Calculated properties

[rev-vdW-DF2] FePS3 in C2/m (remark: not the ground state): cell volume per atom = 18.8 Å³/atom; vs experimental value: volume 19.57 Å³/atom (diffraction)
[PBE] hafnium tungsten oxide Hf₃WO₈ in P4̄m2: cell volume per atom = 11.0 Å³/atom
[SevenNet-0 (machine-learned potential)] gallium oxide in Pbcn, -2.4% biaxial strain in the (001) plane: cell volume per atom = 9.5 Å³/atom; vs experimental value: unstrained Ga2O3 (C2/m): volume 10.44 Å³/atom (273 K, diffraction)
[MACE-MPA-0 (machine-learned potential)] copper indium aluminum oxide Cu₂InAlO₄ in P6̄m2: cell volume per atom = 12.3 Å³/atom
[PBE] Ge₃Sn in Cm: cell volume per atom = 26.9 Å³/atom
[WC] CdZnSn2O6 in R3: cell volume per atom = 12.3 Å³/atom
[PBEsol] thallium gallium aluminum arsenide TlGa₃AlAs₅ in R3m: cell volume per atom = 24.2 Å³/atom
[MACE-MPA-0 (machine-learned potential)] BaNi₂AsSb in I4mm, +3% uniaxial strain along [001]: cell volume per atom = 22.2 Å³/atom